{"compound": "RuSe2", "space_group": "No. 205", "method": "r²SCAN", "a-axis length [Å]": 5.971, "calculated density [g cm⁻³]": 8.080, "average nearest-neighbor distance [Å]": 2.480, "shortest interatomic distance d_min [Å]": 2.477, "measured": "a = 5.93 Å (C2 (pyrite type), diffraction), density = 8.25 g/cm³ (pyrite)"}
{"compound": "Ag2Au3Sn2", "space_group": "No. 12", "system": "In_Ag, 1/8 substitution", "method": "GGA-PBEsol", "a-axis length [Å]": 12.03, "lattice constant b [Å]": 3.622, "lattice parameter c [Å]": 6.752, "doped-site bond distance d_avg, averaged over the 12 nearest neighbours [Å]": 3.130, "atomic volume change ΔΩ/Ω0 [%]": 3.582}
{"compound": "Ti2Cr2C3N", "space_group": "R-3m", "method": "r²SCAN", "a-axis length [Å]": 2.946, "lattice parameter c [Å]": 28.77, "calculated density [g cm⁻³]": 5.751, "average nearest-neighbor distance [Å]": 2.057, "shortest interatomic distance d_min [Å]": 2.010}
{"compound": "Sr2RuGa6", "space_group": "P-3", "system": "Hg substituting for Ga, 1 in 18", "method": "r²SCAN", "a-axis length [Å]": 6.051, "lattice parameter c [Å]": 5.842, "doped-site bond distance d_avg, averaged over the 3 nearest neighbours [Å]": 2.849, "atomic volume change ΔΩ/Ω0 [%]": 1.417}
{"compound": "Co5Ge2NiSi4", "space_group": "No. 25", "system": "Au_Ni, 1/4 substitution", "method": "r²SCAN", "a-axis length [Å]": 3.806, "lattice constant b [Å]": 3.872, "lattice parameter c [Å]": 9.214, "doped-site bond distance d_avg, averaged over the 13 nearest neighbours [Å]": 2.691, "atomic volume change ΔΩ/Ω0 [%]": 2.086}
{"compound": "K4CdCl6", "space_group": "R-3c", "method": "GGA-PBEsol", "a-axis length [Å]": 11.98, "lattice parameter c [Å]": 14.79, "measured": "a = 12.06, c = 14.77 Å (diffraction)"}
{"compound": "Hf3Zr2Se10", "space_group": "C2/m", "method": "HSE06+D3", "a-axis length [Å]": 23.24, "lattice constant b [Å]": 3.756, "lattice parameter c [Å]": 9.058, "calculated density [g cm⁻³]": 6.494, "average nearest-neighbor distance [Å]": 2.664, "cell angle beta (conventional cell) [°]": 102.8}
{"compound": "TaTi3C4", "space_group": "Cmmm", "method": "GGA-PBEsol", "a-axis length [Å]": 6.125, "lattice constant b [Å]": 8.665, "lattice parameter c [Å]": 3.068}
{"compound": "Rh3Ga5", "space_group": "P-1", "system": "Al substituting for Ga (site 2 of 5), 1 in 20", "method": "r²SCAN", "a-axis length [Å]": 4.964, "lattice constant b [Å]": 6.649, "lattice parameter c [Å]": 7.889, "doped-site bond distance d_avg, averaged over the 7 nearest neighbours [Å]": 2.573, "atomic volume change ΔΩ/Ω0 [%]": -0.149}
{"compound": "Al4Co2TaTi", "space_group": "No. 99", "method": "r²SCAN", "a-axis length [Å]": 3.832, "lattice parameter c [Å]": 7.836}
{"compound": "ordered YAs0.75Sb0.25", "space_group": "No. 65", "system": "Te_As (site 1 of 2), 1/12 substitution", "method": "r²SCAN", "a-axis length [Å]": 8.410, "lattice constant b [Å]": 11.90, "lattice parameter c [Å]": 4.203, "doped-site bond distance d_avg, averaged over the 6 nearest neighbours [Å]": 3.036, "atomic volume change ΔΩ/Ω0 [%]": 1.181}
{"compound": "Ba2IrO4", "space_group": "I4/mmm", "system": "Si substituting for O (next to 1 Ir), 1 in 20", "method": "r²SCAN", "a-axis length [Å]": 4.040, "lattice parameter c [Å]": 13.70, "mean distance between the dopant and the closest atom [Å]": 2.151, "atomic volume change ΔΩ/Ω0 [%]": 4.155}